## Co-Cu compound Co$_{7}$Cu (C2/m), -1% uniaxial deformation along [001]
MACE-MPA-0 (machine-learned potential) results
volume per atom: 11.0 Å^3/atom

## ScGaAlN3 (Cmmm)
PBE results
volume per atom: 10.1 Å^3/atom

## Ge$_{2}$SSe$_{3}$ (C2)
PBE results
volume per atom: 28.6 Å^3/atom

## ScNi4Sb2 (P42/mnm)
PBE results
volume per atom: 15.5 Å^3/atom

## Sn$_{3}$Ge$_{9}$Si$_{4}$ (P3m1)
PBEsol results
volume per atom: 24.1 Å^3/atom

## cadmium mercury selenide Cd$_{7}$HgSe$_{8}$ (Cm)
PBEsol results
volume per atom: 28.4 Å^3/atom

## Ga3AlO6 (Cm), -2.25% biaxial strain in the (010) plane
PBEsol results
volume per atom: 10.0 Å^3/atom

## tungsten molybdenum selenide W$_{3}$MoSe$_{8}$ (Pmm2), -1.5% uniaxial deformation along [010]
PET-OMat-S+D3(BJ) (machine-learned potential) results
volume per atom: 19.7 Å^3/atom

## Na-Y-Pd compound NaYPd$_{10}$ (P6/mmm), -1.6% uniaxial deformation along [0001]
SevenNet-l3i5 (machine-learned potential) results
volume per atom: 18.3 Å^3/atom

## tantalum niobium nitride Ta$_{2}$NbN$_{3}$ (P$\bar{6}$)
PBEsol results
volume per atom: 11.2 Å^3/atom

## B20 cobalt monogermanide (P2$_{1}$3)
PET-MAD-S 1.6 (machine-learned potential) results
volume per atom: 11.9 Å^3/atom

## LaHg2 (P6/mmm)
PBEsol results
volume per atom: 25.3 Å^3/atom
experiment: volume 25.83 Å³/atom (diffraction)

## strontium calcium tantalum oxide SrCaTa$_{2}$O$_{6}$ (I$\bar{4}$2m), +3% biaxial strain parallel to (110)
MACE-MPA-0 (machine-learned potential) results
volume per atom: 13.5 Å^3/atom

## silver antimonide Ag$_{3}$Sb (Pm$\bar{3}$m), under 10 GPa pressure
LDA results
volume per atom: 16.7 Å^3/atom
experiment: Ag3Sb (Pmm2) at ambient pressure: volume 18.93 Å³/atom (diffraction)

## hafnium(IV) nitride (Hf$_{3}$N$_{4}$) (I$\bar{4}$3d), +1.6% biaxial strain parallel to (001)
PBEsol results
volume per atom: 15.2 Å^3/atom

## magnesium zinc oxide MgZn$_{5}$O$_{6}$ (P3m1), +2% uniaxial deformation along [1$\bar{1}$00]
rigid-ion Morse (force field) results
volume per atom: 11.7 Å^3/atom

## Al$_{2}$NP (R3m)
PET-OMat-S+D3(BJ) (machine-learned potential) results
volume per atom: 14.8 Å^3/atom

## ZrVN2 (P4/mmm)
PBE results
remark: not the ground state
volume per atom: 10.8 Å^3/atom

## HfNiGeSi (Pm), -2.4% biaxial strain in the (001) plane
PBE results
volume per atom: 15.4 Å^3/atom

## Y-Hg compound YHg (Pm$\bar{3}$m), +1% biaxial strain parallel to (001)
PBEsol results
volume per atom: 24.8 Å^3/atom
experiment: unstrained YHg (Pm-3m): volume 24.96 Å³/atom (diffraction)

## LiNbSO (Pmm2), -2.4% uniaxial deformation along [100]
MACE-MPA-0 (machine-learned potential) results
volume per atom: 15.8 Å^3/atom

## Sn$_{3}$Si$_{4}$C$_{5}$Ge$_{2}$ (Cm), -0.8% biaxial strain parallel to (001)
PBEsol results
volume per atom: 14.9 Å^3/atom

## LaNiSnH2 (P63/mmc), +1.5% uniaxial strain along [0001]
r2SCAN results
volume per atom: 15.0 Å^3/atom

## chromium gallium aluminum silicide Cr$_{3}$Ga$_{3}$Al$_{6}$Si (P6$_{3}$/mmc)
PBE results
volume per atom: 14.8 Å^3/atom

## titanium niobium vanadium oxide Ti$_{2}$NbVO$_{8}$ (C2/m), under 3 GPa pressure
CHGNet 0.3.0 (machine-learned potential) results
volume per atom: 11.0 Å^3/atom

## aluminum indium nitride AlInN$_{2}$ (R3m)
PET-OMAD-S (machine-learned potential) results
volume per atom: 12.9 Å^3/atom

## molybdenum vanadium sulfide Mo$_{3}$VS$_{8}$ (Imm2), +1% uniaxial deformation along [001]
LDA results
volume per atom: 16.7 Å^3/atom

## potassium lanthanum chromium oxide KLaCrO$_{4}$ (Cmmm), ferromagnetic order
PBE results
volume per atom: 13.4 Å^3/atom

## ZrSi$_{3}$O$_{8}$ (Cmmm)
PET-OMAD-S (machine-learned potential) results
volume per atom: 9.0 Å^3/atom

## ruthenium cobalt nickel silicide RuCo$_{2}$NiSi$_{8}$ (R3m), -1% uniaxial deformation along [1$\bar{1}$00]
MACE-MPA-0 (machine-learned potential) results
volume per atom: 13.6 Å^3/atom

## magnesium sulfide (MgS) (P6$_{3}$mc)
LDA results
volume per atom: 22.4 Å^3/atom
experiment: MgS (Fm-3m): volume 17.61 Å³/atom (diffraction)

## calcium zirconium tin oxide Ca$_{2}$ZrSnO$_{6}$ (R3m)
PBEsol results
volume per atom: 13.6 Å^3/atom